Simulation summary

GGA-PBE predicts that ZnFe<sub>2</sub>Se<sub>4</sub> (space group Fd-3m) (spins alternating (001) planes) has a density of states N(E) averaged over approximately E<sub>F</sub> ± 0.4 eV of 0.882 states/eV per atom, a DOS spin polarization near E<sub>F</sub> of 3.72 %, a largest atomic spin magnetic moment of 1.323 Bohr magnetons and an E − E<sub>FM</sub> (reference started ferromagnetic) of -18.56 meV per Fe atom.
GGA-PBEsol gives ZnGaPS (space group R3m) a formation energy from the elements of -0.59 eV/atom.
GGA-PBE gives β-sodium disulfide (space group P6<sub>3</sub>/mmc) (-1% uniaxial strain along [0001]) a cell volume per atom of 22.4 Å³/atom. As measured, unstrained NaS (R-3m) has a volume of 26.23 Å³/atom (diffraction).
PBE+D3(BJ) gives MoReS<sub>3</sub>Se (space group P3m1) a cell volume per atom of 17.5 Å³/atom.